r²SCAN run on CeFeSnH2 (Cmcm) finished: magnetic moment = 0.00 μB/atom
r2SCAN+rVV10 run on Cl₆FNa₃Th (P6₃mc) finished: density = 3.57 g/cm³, energy above competing phases = 37 meV/atom, cohesive energy = 4.20 eV/atom
r²SCAN run on Bi₂LiMg₂Na (P3̄m1) finished: magnetic moment = 0.00 μB/atom
GGA-PBE run on tantalum(IV) sulfide (TaS₂) (P6₃/mmc) finished: formation energy = -1.06 eV/atom [measured: formation enthalpy = -354 kJ/mol (powder, Kubaschewski's thermochemical tables)]